Formula & Space group & Case & experiment & Theory & Remark & Result \\
\hline
monoclinic ordered W$_{0.125}$Mo$_{0.875}$ & P2/m & - & - & PET-OMat-S (machine-learned potential) & - & bulk modulus K 253 GPa \\
monoclinic ordered Si$_{0.5}$Ge$_{0.125}$Sn$_{0.375}$ & Cm & -4.5% biaxial strain in the (001) plane & - & LDA & - & DOS near E$_F$ (about ±0.2 eV) 0.171 states/eV per atom; energy difference ΔE with respect to the unstrained lattice 39.14 meV per atom; average in-plane normal stress (+ tensile, − compressive) -5.815 GPa \\
trigonal Zr$_4$Hf$_2$CN$_5$ & P3m1 & - & - & SevenNet-0 (machine-learned potential) & - & formation energy per atom -1.62 eV atom⁻¹ \\
hexagonal close-packed Mg & - & - & - & PBEsol & - & minimum optical phonon frequency ω$_{min}$ at the Γ point (imaginary modes negative) 131.0 cm-1 \\
hexagonal VNb$_4$C$_2$N$_3$ & P$\bar{6}$m2 & -2.25% uniaxial strain along [11-20], other dimensions held & - & PBE+SOC & - & DOS near E$_F$ (about ±0.2 eV) 0.471 states/eV per atom \\
monoclinic TiSiGe & C2/m & -1.2% biaxial strain in the (001) plane & - & PBEsol & - & cell parameter a 13.57 angstrom; b lattice parameter 3.539 angstrom; unit-cell parameter c 7.290 angstrom; density 5.637 g cm⁻³; mean nearest-neighbour distance 2.508 angstrom; minimum first-shell distance around Ti 2.566 angstrom \\
MnFeNi2 & Imm2 & +0.5% biaxial strain in the (001) plane & - & PBEsol & - & cell parameter a 3.504 angstrom; b lattice parameter 3.504 angstrom; unit-cell parameter c 6.957 angstrom; density 8.870 g cm⁻³; mean nearest-neighbour distance 2.449 angstrom; minimum first-shell distance around Mn 2.443 angstrom \\
monoclinic Mo$_2$ZrO$_8$ & C2/c & - & a = 11.433, b = 7.935, c = 7.46 Å (single crystal, single-crystal diffraction, on the paper's own axes), density = 4.771 g/cm³ (monoclinic, powder, X-ray density, X-ray diffraction) & PBE & - & cell parameter a 11.50 angstrom; b lattice parameter 8.088 angstrom; unit-cell parameter c 7.573 angstrom; density 4.594 g cm⁻³; mean nearest-neighbour distance 1.842 angstrom; β angle of the conventional unit cell 122.4 deg \\
cubic Sc$_4$MgCaSe$_8$ & F$\bar{4}$3m & - & - & PET-OMat-S (machine-learned potential) & - & volume 26.6 Å3/atom \\
Zr3Si3N8 & P-6 & on the lattice of Ge3Si3N8 & - & HSE06@PBE & doubtful: a control may not isolate what it is meant to, or may not be quite as described & theoretical bandgap 2.12 eV \\
trigonal ordered Na$_{0.5}$Li$_{2.5}$As & P3m1 & - & - & LDA & - & CBM effective mass 0.33 mₑ \\
tetragonal Ru$_2$TaTi & P4/mmm & - & - & PBE & - & volume 15.2 Å3/atom \\
BaAlSiH & P3m1 & -0.8% biaxial strain in the (0001) plane & - & HSE06 & - & theoretical bandgap 1.20 eV \\
BaSrTi2O6 & Imm2 & - & - & SevenNet-l3i5+D3(BJ) (machine-learned potential) & - & volume 12.6 Å3/atom \\
tetragonal NiRuSi$_4$ & P4/mmm & - & - & LAK & - & DOS near E$_F$ (about ±0.2 eV) 0.362 states/eV per atom \\
tetragonal NbScCa$_2$O$_6$ & P4/mmm & - & - & SevenNet-0 (machine-learned potential) & - & volume 13.3 Å3/atom \\